## K$_{6}$FeSi$_{8}$ [P$\bar{1}$]
r2SCAN results
calculated bandgap energy: 0.58 eV

## Sr$_{2}$ScInO$_{4}$F$_{2}$ [P2$_{1}$/c]
DD-r²SCANH with spin-orbit coupling results
calculated bandgap energy: 6.14 eV

## LaYO$_{3}$ (lanthanum yttrium oxide) [Pnma]
HSE06 results
calculated bandgap energy: 3.92 eV

## Pb$_{11}$In$_{6}$SnTe$_{12}$I$_{6}$ [P2]
HSE06 results
calculated bandgap energy: 0.48 eV

## Ac$_{2}$ScAlO$_{6}$ [R$\bar{3}$]
r2SCAN results
calculated bandgap energy: 4.90 eV

## Al$_{2}$Si$_{7}$C$_{7}$N$_{2}$ [P3m1]
HSE06 results
calculated bandgap energy: 1.11 eV

## Ba$_{5}$Mg$_{19}$Ge$_{12}$ [P$\bar{6}$2m]
HSE06 results
calculated bandgap energy: 0.00 eV

## Cu$_{4}$Ga [I4/m]
r2SCAN results
calculated bandgap energy: 0.00 eV

## HgCd$_{3}$Se$_{8}$ [R$\bar{3}$]
G0W0 with spin-orbit coupling results
calculated bandgap energy: 1.10 eV

## Li$_{2}$MgBr$_{4}$ [Fmmm]
DD-r²SCANH with spin-orbit coupling results
calculated bandgap energy: 6.65 eV

## AgBiSe$_{2}$ (silver bismuth selenide) [Fd$\bar{3}$m]
r2SCAN results
calculated bandgap energy: 0.78 eV
measured: AgBiSe2 (P-3m1): band gap = 0.6 eV (at an unstated temperature)

## Ba$_{4}$Hf$_{3}$O$_{8}$(O$_{2}$)$_{2}$ [C2/m]
HSE06 results
calculated bandgap energy: 4.35 eV

## Y$_{3}$Ge$_{8}$ [Immm]
r2SCAN results
calculated bandgap energy: 0.00 eV

## Sr$_{3}$CaSe$_{4}$ [Cmmm]
HSE06 results
calculated bandgap energy: 3.02 eV

## Cr$_{2}$VBO$_{6}$ [P$\bar{1}$]
HSE06 results
calculated bandgap energy: 2.90 eV

## Sr$_{7}$Pb$_{2}$Ta$_{2}$N$_{6}$ [C2/c]
HSE06 results
calculated bandgap energy: 0.00 eV